[SCAN] HfZr6N7 (I4/mmm): N(E) within ~0.4 eV of EF = 0.313 states/eV per atom
[DFT-LDA] Rb2As2SSe3 (P1), neutral S interstitial, 32-atom cell, from the pure elements (remark: doubtful: it includes the strain energy of another functional's geometry): defect formation energy = -0.05 eV
[HSE06 hybrid DFT] K2MoCl4Br2 (C2/m): formation enthalpy = -1.47 eV atom⁻¹
[r2SCAN meta-GGA] (11-20) Cr2TaNbC4 surface (R-3m), t_film = 4.6 Å: surface energy γ = 3.49 J m-2
[PET-OMAD-S (machine-learned potential)] Zn3CdSSe2Te (Pm): G_VRH = 22.61 GPa, E_VRH = 59.91 GPa, largest normal-mode wavenumber at the simulation cell's Brillouin-zone center = 272.0 1/cm, mixing enthalpy with respect to Amm2 Cd4SSe2Te and Amm2 Zn4SSe2Te = 16.52 meV/atom, Voigt-Reuss-Hill Poisson ratio ν_VRH = 0.325, longitudinal sound velocity vl (polycrystalline) = 4.037 km/s
[r2SCAN meta-GGA] scheelite-type lutetium orthovanadate, Ta atom occupying a vanadium lattice site (Ta_V), 1 of 4 replaced: calculated widest DOS gap near the Fermi level EF = 3.024 eV, calculated E_gap (HOMO-LUMO) = 3.024 eV [observed: undoped LuVO4 (I41/amd): band gap 3.87 eV (luminescence excitation spectra)]
[PET-OMAD-S (machine-learned potential)] MgPb7Se8 (C2/m): formation enthalpy = -0.61 eV atom⁻¹
[HISS] NbPt2 (Immm), (110) surface, 4.6 Å film: calculated band gap Eg = 0.00 eV
[DFT (PBEsol)] Sr2MgZn (Fm-3m): N(E) within ~0.2 eV of EF = 0.737 states/eV per atom, mean Fermi velocity ⟨vF⟩ = 4.525 10⁵ m/s, G_VRH = 14.47 GPa, E_VRH = 35.96 GPa, second-order elastic constant C11 = 35.42 GPa, second-order elastic constant C12 = 17.16 GPa
[r2SCAN meta-GGA] Ru3Co3CuNi (Pmm2) (remark: doubtful): mixing enthalpy with respect to Pmm2 Ru3Co3Cu2 and Pmm2 Ru3Co3Ni2 = 5.195 meV/atom
[HISS] BaMgS2, (001) surface slab, slab thickness of about 9 Å, surface indexed in the ordered cell: electron affinity (EA) = 1.78 eV
[HSE06 hybrid DFT] C15 NbCo2 (Fd-3m), Rh atom occupying a Co lattice site (Rh_Co), 1 of 16 replaced: energy of substitution = -1.05 eV
[MVS] BaMg2Si2 (I4/mmm), (100) surface, 9.2 Å film: work function = 2.95 eV
[vdW-DF2] lanthanum stannate (Fd-3m), Nb atom occupying a Sn lattice site (Nb_Sn), 1 of 8 replaced (remark: doubtful: the moment doesn't fit the electron count, so bands are partly filled on this k-mesh): calculated widest DOS gap near the Fermi level EF = 2.841 eV, calculated E_gap (HOMO-LUMO) = 0.000 eV [observed: undoped La2Sn2O7 (pyrochlore, Fd-3m): band gap 4.3 eV]
[r²SCAN+D3(BJ)] (11-20) BaCaPt2Ga2 surface (P-3m1), t_film = 8.8 Å: work function = 3.03 eV
[PET-OMat-S (machine-learned potential)] (11-20) HfTi2C2N surface (P3m1), t_film = 7.8 Å: surface energy γ = 3.12 J m-2